First-principles data

When scandium gallium oxide (Sc3Ga5O12) (space group P21/m) is calculated with hybrid DFT (HSE06), the mean atomic volume is 11 A^3/atom. When SrAl2As2 (space group P21/c) is calculated with DFT (r2SCAN), the mean atomic volume is 24 A^3/atom. When thorium zirconium nitride (ThZr2N4) (space group Cmcm) is calculated with hybrid DFT (HSE06), the mean atomic volume is 13 A^3/atom. We ran DFT (r2SCAN) on NaTi3ReRu2AlBi (space group I-4m2) and found that its mean atomic volume is 18 A^3/atom. We ran DFT (r2SCAN) on HfTiNbSnB5 (space group Cmcm) and found that its mean atomic volume is 12 A^3/atom. When magnesium palladium boride (Mg2Pd6B) (space group Fm-3m) is calculated with DFT (r2SCAN), the mean atomic volume is 15 A^3/atom. We ran DFT (r2SCAN) on ZnTa2O6 (space group P321) and found that its mean atomic volume is 12 A^3/atom. When ZnTa2O6 (Pbcn) is measured, the volume is 11.32 Å³/atom (diffraction). When Zn24S23 (space group Pm) is calculated with DFT (LDA), the mean atomic volume is 18 A^3/atom. We ran DFT (r2SCAN) on TlTi6O4N4 (space group P21/m) and found that its mean atomic volume is 12 A^3/atom. When Pd7IrS8 (space group P-4) is calculated with DFT (r2SCAN), the mean atomic volume is 17 A^3/atom. When KPbBiTeO6 (space group P21) is calculated with DFT (r2SCAN), the mean atomic volume is 15 A^3/atom. We ran DFT (r2SCAN) on intermetallic Sc6Os6Ga16Sn (space group Fm-3m) and found that its mean atomic volume is 17 A^3/atom. We ran r2SCAN+rVV10 on LiCl·H2O (space group Pmma) and found that its mean atomic volume is 11 A^3/atom. As measured, LiH2ClO (Cmcm) has a volume of 11.26 Å³/atom (173 K, diffraction). When gallium titanium oxide (GaTi3O8) (space group P-1) is calculated with r2SCAN+U, the mean atomic volume is 12 A^3/atom. When intermetallic Pd4Pt4Ga (space group I4/mmm) is calculated with DFT (r2SCAN), the mean atomic volume is 15 A^3/atom. When Na2CrO4 (sodium chromate(VI)) (space group R-3) is calculated with r2SCAN+U, the mean atomic volume is 15 A^3/atom. As measured, Na2CrO4 (Cmcm) has a volume of 13.84 Å³/atom (diffraction). We ran DFT (r2SCAN) on Mg3Mn4ScTi4O16 (space group P2/m) and found that its mean atomic volume is 11 A^3/atom. We ran DFT (r2SCAN) on barium mercury selenide (Ba2HgSe2) (space group Cmcm) and found that its mean atomic volume is 36 A^3/atom. When yttrium molybdenum oxide (Y2MoO6) (space group P321) is calculated with r2SCAN+U, the mean atomic volume is 13 A^3/atom. Measurements on Y2MoO6 (C2/c) find a volume of 12.70 Å³/atom (diffraction). When intermetallic MgRhGa2 (space group Cmcm) is calculated with DFT (r2SCAN), the mean atomic volume is 16 A^3/atom. When Be5Ge2Si3N10 (space group I-4) is calculated with DFT (r2SCAN), the mean atomic volume is 9 A^3/atom. We ran r2SCAN+U on LaNiO3 (space group R-3c) and found that its mean atomic volume is 11 A^3/atom. As measured, it has a volume of 11.25 Å³/atom (diffraction). When Cs2La2GeTe2 (space group R-3m) is calculated with vdW-DF-cx, the mean atomic volume is 44 A^3/atom. When Na3SbO (space group C2/m) is calculated with r2SCAN+rVV10, the mean atomic volume is 24 A^3/atom.